First-principles data

HSE06@PBE predicts that the point defect V_O[0] (site 2 of 3) in LuGaO₃ [C2/m] (30-site supercell) has a theoretical maximum bandgap in the neighbourhood of the Fermi energy of 3.247 eV and a theoretical energy gap between occupied and unoccupied states of 3.247 eV.
HSE06@PBE predicts that the point defect V_O[0] (site 3 of 3) in Sn₃GeO₈ [Immm] (24-site supercell) has a theoretical maximum bandgap in the neighbourhood of the Fermi energy of 1.155 eV and a theoretical energy gap between occupied and unoccupied states of 1.155 eV.
DFT-PBEsol predicts that the point defect Hᵢ[0] in Mo₃CrN₄ [P-6m2] (supercell size: 32 atoms, reference: pure elements) has a ΔE_f of 1.40 eV.
DFT-PBEsol gives the (001) surface of ZnTi4As4Se [I4/mmm] (10.1 Å film) a ⟨d_NN⟩ of 2.459 Å, a slab thickness between the outermost nuclei of 8.746 Å and a minimum interatomic distance of 2.414 Å.
PET-OMAD-S (machine-learned potential) predicts that HfTi₃Si₃Ge [Pm] has a bulk modulus K of 141 GPa.
LAK predicts that Ta₂O₅ (010) [Cmmm] (13.0-Å-thick slab) has an EA of 4.36 eV. As measured, Ta2O5 (phase not stated) has an electron affinity of 3.3 eV.
PBE+D3(BJ) predicts that PbCdTe2 [R3m] has a volume per atom of 37.1 Å3/atom.
DFT-HSE06 predicts that the (110) surface of zinc-blende GaSb [F-43m] (17.1 Å film) has an ionization potential of 4.83 eV. In the lab, it shows an ionisation energy of 4.76 eV (single crystal, (110) face, photoelectric threshold).
DFT-r2SCAN gives the point defect V_C[0] in hexagonal diamond (C) (72-site supercell) an average outward movement of the atoms coordinating the defect site of 0.116 Å and a greatest distance moved by any host atom of 0.119 Å.
MACE-MPA-0 (machine-learned potential) predicts that GaAl2InO6 [Cm] has a formation energy from the elements of -2.41 eV atom⁻¹.
PBE+D3(BJ) gives the point defect Liᵢ[0] in W₃MoS₆Se₂ [P3m1] (36-site supercell) a greatest distance moved by any host atom of 0.138 Å.
rev-vdW-DF2 predicts that a neutral Ge vacancy (site 2 of 5) in Ge5STe4 [Cm] (30-atom cell, from the pure elements) (remark: doubtful: it includes the strain energy of another functional's geometry) has a ΔE_f of 0.72 eV.
r2SCAN+rVV10+SOC predicts that the point defect Ge_C[0] (site 3 of 4) in Sn₂Si₃C₄Ge [Cm] (supercell size: 30 atoms, reference: pure elements) (remark: doubtful: it includes the strain energy of another functional's geometry) has a ΔE_f of -0.03 eV.
MACE-MPA-0+D3(BJ) (machine-learned potential) predicts that Ga₄AlP₅ [I-4m2] has a volume per atom of 20.2 Å3/atom.
DFT (LDA) gives W₂Mo (001) [Fmmm] (13.4-Å-thick slab) a surface energy γ of 3.75 J/m^2.
DFT-r2SCAN gives the point defect Pb_In in InAl₃Ga₂N₆ [Cm] (1 in every 4 substituted) a theoretical maximum bandgap in the neighbourhood of the Fermi energy of 1.470 eV and a theoretical energy gap between occupied and unoccupied states of 0.158 eV.
DFT-PBE predicts that Ti₂SnGeO₈ (001) [Immm] (9.8-Å-thick slab) (remark: doubtful: it includes the strain energy of another functional's geometry) has a surface energy γ of 0.61 J/m^2.
DFT-PBEsol predicts that a (010) surface slab of TiSi (~8 Å thick, outermost Ti replaced by Ta) has a DOS near E_F (about ±0.2 eV) of 0.700 states/eV per atom.
r2SCAN0 predicts that NiHfO3 [R-3] has a theoretical energy band gap of 6.57 eV.
DFT-r2SCAN predicts that the (010) surface of ZrO2 [Pnma] (6.0 Å film) has an EA of 2.21 eV. As measured, ZrO2 (phase not stated) has an electron affinity of 2.4 eV.
vdW-DF-C09 predicts that the point defect Pd_Cr in MgCr₂S₄ [Fd-3m] (doped with 25% palladium) (remark: doubtful: the moment doesn't fit the electron count, so bands are partly filled on this k-mesh) has a theoretical energy gap between occupied and unoccupied states of 0.000 eV.
PBE+D3(BJ) gives the point defect Cu_Be in BeI₂ [C2/c] (1 in every 10 substituted) a cell spin magnetic moment of 1 μB and a highest spin moment of any atom of 0.295 μB.
PBEsol+D3 predicts that Bi₂Se₃ (100) [Pnma] (11.6-Å-thick slab) has an EA of 4.29 eV.
DFT-PBEsol gives rhombohedral GeSe (11-20) (21.5-Å-thick slab) a theoretical lowest direct bandgap of 0.413 eV. In experiments on bulk GeSe (Pnma), the smallest direct gap is 1.15 eV (single crystal, room-temperature absorption).
DFT-PBE predicts that the (11-20) surface of WMoN2 [P63/mmc] (4.2 Å film) has a work function φ of 3.76 eV.
r2SCAN+D3(BJ) predicts that the point defect Al_Mg in MgZnCl₄ [P-4m2] (1 in every 4 substituted) has an a of 3.781 Å, a c-axis lattice parameter of 10.42 Å, an avg. dopant–NN distance (4 neighbors) of 2.401 Å and a ΔV/V (per-atom volumes) of 0.786 %.
DFT-PBE gives the point defect Os_Si[0] in FeSi-type OsSi (32-site supercell) an average outward movement of the atoms coordinating the defect site of 0.081 Å and a greatest distance moved by any host atom of 0.352 Å.
PET-OMAD-S (machine-learned potential) gives Zn2SSe [R3m] a volume per atom of 20.8 Å3/atom.
DFT-PBE gives rutile TiO₂ (100) (11.6-Å-thick slab) an ionization potential of 7.62 eV. Experimentally, TiO2 (P42/mnm) has an ionisation energy of 8.2 eV ((110) face).
DFT-PBE predicts that the (11-20) surface of Ni2SSe [P-6m2] (3.6 Å film) has a surface energy γ of 0.09 J/m^2.
DFT-PBEsol predicts that TiRuO4 [I41md] has a C33 of 326.0 GPa, a C44 of 114.4 GPa, a VRH Poisson's ratio of 0.330, a polycrystalline longitudinal elastic wave velocity v_l of 8.221 km/s, a v_t (polycrystal) of 4.143 km/s and a Debye temperature from elastic wave velocities of 634.8 K.
SevenNet-l3i5 (machine-learned potential) predicts that NiAs-type ZrTe has a formation energy from the elements of -0.85 eV atom⁻¹.